First-principles data

## monoclinic Pb₂Nb₂O₃(SeO₃)₄ (space group C2/c, #15)
r2SCAN0 results
volume: 15 Å^3/atom
experimental value: volume 15.45 Å³/atom (293 K, diffraction)